Computed values

* Cu2Zn0.5Fe0.5SnS4 [I-42m], random alloy: r²SCAN atomic volume 19.8 Å³ per atom
* CrNb3S6 [P6322]: r²SCAN atomic volume 17.7 Å³ per atom
* MnV2TeO7 [P-1]: r²SCAN+U atomic volume 13.1 Å³ per atom [experiment: volume = 13.02 Å³/atom (295 K, diffraction)]
* β′-molybdic oxide: r²SCAN atomic volume 13.4 Å³ per atom [experiment: volume = 13.34 Å³/atom (diffraction)]
* Sr6GeO8 [Fm-3m]: r²SCAN atomic volume 16.8 Å³ per atom
* Mn0.75Fe0.25CoP [Pnma], substitutionally disordered alloy: r²SCAN atomic volume 11.2 Å³ per atom
* Zr5CN4 [R-3m]: r²SCAN atomic volume 12.3 Å³ per atom
* Al1.5As0.5O3 [R-3c], substitutionally disordered alloy: r²SCAN (remark: The cell didn't keep the structure that is given, since its atoms moved up to 2.2 Å from their sites, so its values are those of a distorted form) atomic volume 10.6 Å³ per atom
* ScPt0.476Ni0.524Sn [P-62m], substitutionally disordered alloy: r²SCAN atomic volume 18.5 Å³ per atom
* CsHg2PuBr8 [P-1]: r²SCAN+rVV10 atomic volume 35.8 Å³ per atom
* disilver trioxide [Fdd2]: r²SCAN atomic volume 12.5 Å³ per atom [experiment: volume = 12.36 Å³/atom (diffraction)]